First-principles data

chalcopyrite MgSiP2, +0.5% axial strain in the [100] direction | PBEsol | volume: 20.7 Å³/atom [experiment: unstrained MgSiP2 (I-42d): volume = 20.65 Å³/atom (diffraction)]
BaZrF6 (Fm-3m), (110) biaxial strain, ε = -1.5% | PBEsol | volume: 23.7 Å³/atom [experiment: unstrained BaZrF6 (Cmme): volume = 15.02 Å³/atom (293 K, diffraction)]
NbSn2S3Te2Se (Cm) | r2SCAN+D3(BJ) | volume: 27.1 Å³/atom
Ta2Nb7 (C2/m) | PET-OMAD-S (machine-learned potential) | volume: 17.6 Å³/atom
Cd5Mg2S6Se (R3m) | r2SCAN | volume: 25.1 Å³/atom
YbCo2Ga2 (I4/mmm), (001) biaxial strain, ε = -3% | r2SCAN+rVV10 | volume: 15.3 Å³/atom
Zr2PbC MAX phase | BEEF-vdW | volume: 19.0 Å³/atom
GaAl6Sb4As3 (R3m), +1.5% biaxial strain in the (0001) plane | r2SCAN | volume: 27.1 Å³/atom
Pb2TiO4 (I4/mmm) | PBEsol | volume: 13.8 Å³/atom
Al7PAs6 (R3m) | PBEsol | volume: 22.6 Å³/atom
MgGeO3 (Pbca), -2.25% biaxial strain in the (001) plane | r2SCAN+D3(BJ)-ATM | volume: 10.9 Å³/atom [experiment: unstrained MgGeO3 (C2/c): volume = 10.88 Å³/atom (293 K, diffraction)]
ZnHgSSe (P3m1) | HSEsol | volume: 23.7 Å³/atom
ZrIrZn5 (P4/mmm) | r2SCAN | volume: 16.6 Å³/atom
ZrSiC2 (Pmm2) | r2SCAN | volume: 12.6 Å³/atom
CsKCa2As2 (P4mm) | HSE06 | volume: 35.7 Å³/atom
RbIBr (Cm) | PBEsol | volume: 44.6 Å³/atom
LiNbIrAl (P4/nmm) | r2SCAN | volume: 15.0 Å³/atom
Zr7Rh6 (R-3m) | PBEsol | volume: 17.6 Å³/atom
TiSe (P-6m2) | HSE06 | volume: 16.6 Å³/atom [experiment: TiSe (P63/mmc): volume = 17.06 Å³/atom (diffraction)]
NaTiSe4 (P21/c), (010) biaxial strain, ε = +2% | r2SCAN+D3(BJ) | volume: 24.3 Å³/atom [experiment: unstrained NaTiSe4 (P21/c): volume = 23.86 Å³/atom (diffraction)]
MgSc2Ru (P4/mmm) | MACE-MPA-0 (machine-learned potential) | volume: 20.0 Å³/atom
Np2Rh2Al (P4/mbm) | PET-OMat-S (machine-learned potential) | volume: 19.8 Å³/atom
Ag2SnGeSi2P6 (P1), P1-type order, 71% pairs of dissimilar atoms | PET-MAD-S 1.6 (machine-learned potential) | volume: 21.0 Å³/atom
ZrCu2Sn (P63/mmc) | MACE-MPA-0 (machine-learned potential) | volume: 17.0 Å³/atom